Simulation summary

When CdAsSe3 [R-3] is calculated with PET-OMAD-S+D3(BJ) (machine-learned potential), the V/N is 23.3 Å³ per atom.

When the neutral hydrogen interstitial (H_i) in AlGaP2 [P-4m2] (32-atom host supercell) is calculated with DFT (PBE), the largest displacement of a host atom is 0.460 Å.

We ran DFT (PBE) on the (11-20) surface of Ru2N [R-3m] (6.9 Å thick film) and found that its specific surface energy is 1.14 J m-2.

We ran rev-vdW-DF2 on an isolated sheet of Mo2S3Se [P2_1/m] (layer count 3) (remark: doubtful) and found that its E_vac − E_VBM is 5.23 eV.

When triarsenic acid [P-1] is calculated with MACE-MPA-0+D3(BJ) (machine-learned potential), the V/N is 10.7 Å³ per atom. As measured, H5As3O10 (P-1) has a volume of 10.29 Å³/atom (diffraction).

We ran DFT (PBEsol) on Cs3RbCl4 [Im-3m] and found that its formation energy from the elements is -1.98 eV/atom.

When Co2Ni2AsP3 [Pmm2] is calculated with DFT-LDA (remark: doubtful: the cell and its end members may not have kept one structure), the E_mix (ref. CoNiAs2 and CoNiP2, both Pmma) is 11.78 meV per atom.

When a neutral sulfur-site vacancy (V_S) in B3 beryllium sulfide (54-atom host supercell) is calculated with r2SCAN+D3(BJ)-ATM, the calculated largest gap near EF is 2.460 eV and the calculated electronic gap between occupied and empty levels is 2.460 eV. As measured, undoped BeS (F-43m) has a band gap of 5.5 eV.

We ran DFT (PBE) on Cd substituting for Ca in Ca2NiH4 [Cmmm] (1 in 8) and found that its density of states within about 0.4 eV of the Fermi energy is 0.272 states/eV per atom.

We ran DFT (PBEsol) on germanium incorporated on the aluminum sublattice (Ge_Al) in ZnAl2 [Immm] (site fraction 1/18) (remark: doubtful) and found that its energy of substitution is 0.24 eV.

When the (110) surface of hafnium silicate [F-43m] (5.8 Å thick film) is calculated with DFT (PBEsol), the E_vac − E_VBM is 5.34 eV.

We ran r2SCAN meta-GGA on NbW2 [Fmmm] and found that its density of states within about 0.2 eV of the Fermi energy is 0.433 states/eV per atom and its mean carrier speed at the Fermi energy is 7.926 10⁵ m/s.

We ran DFT (PBEsol) on the (11-20) surface of Sn2CGe [R3m] (4.0 Å thick film) and found that its calculated smallest valence-to-conduction band gap at the same k-point is 0.539 eV.

We ran DFT (PBEsol) on a neutral silicon-site vacancy (V_Si) (site 2 of 2) in MoSi2C3 [P3m1] (24-atom cell, chemical potentials of the pure elements) (remark: doubtful: it includes the strain energy of another functional's geometry) and found that its formation enthalpy is 5.22 eV.

We ran DFT (PBEsol) on Ru2Co2Pt3Ge2Si2 [P3m1] and found that its density ρ is 11.59 g/cm³, its average distance from each atom to its closest neighbor is 2.437 Å, its cell parameter a is 4.085 Å, its cell length c is 10.97 Å, its mean Co–neighbor distance (11 nearest neighbors) is 2.711 Å and its mean Pt–neighbor distance (11 nearest neighbors) is 2.691 Å.

When the (11-20) surface of α-molybdenum diboride [P6/mmm] (4.5 Å thick film) is calculated with r2SCAN meta-GGA, the work function is 5.22 eV.

When Ga3AlN4 [Cm] is calculated with WC, the calculated smallest valence-to-conduction band gap at the same k-point is 2.255 eV. In the lab, Ga3AlN4 (alloy, P63mc) shows a band gap of 3.95 eV (film, 106 nm, 300 K, spectroscopic ellipsometry).

We ran PET-OMAD-S+D3(BJ) (machine-learned potential) on LaYGeI2 [R3m] and found that its V/N is 31.4 Å³ per atom.

When Zn4SSe3 [R3m] is calculated with r2SCANh, the calculated E_gap is 2.60 eV.

We ran r2SCAN meta-GGA on Sc substituting for Ca in CaFCl [P63/mmc] (1 in 8) and found that its cell parameter a is 3.875 Å, its cell length c is 8.310 Å, its mean dopant–neighbour distance over the 3 closest atoms is 2.125 Å and its change in average atomic volume is -0.288 %.

When the (001) surface of CoCu [P2/m] (14.2 Å thick film) is calculated with DFT (PBEsol), the density of states within about 0.2 eV of the Fermi energy is 0.922 states/eV per atom, the spin polarisation near the Fermi level is -64.00 % and the largest atomic spin magnetic moment is 1.731 μB.

We ran r2SCAN meta-GGA on Sr4AlGa3Ge4 [P-6m2] and found that its formation energy from the elements is -0.60 eV/atom.

When Mg substituting for In (site 2 of 2) in In2GaP3 [P3m1] (1 in 8) is calculated with DFT (PBEsol), the cell parameter a is 4.027 Å, the cell length c is 9.996 Å, the mean dopant–neighbour distance over the 4 closest atoms is 2.488 Å and the change in average atomic volume is -0.689 %.

We ran DFT-LDA on HfTa2C3 [P-3m1] (remark: doubtful: it includes the strain energy of another functional's geometry) and found that its formation energy from the elements is -0.82 eV/atom.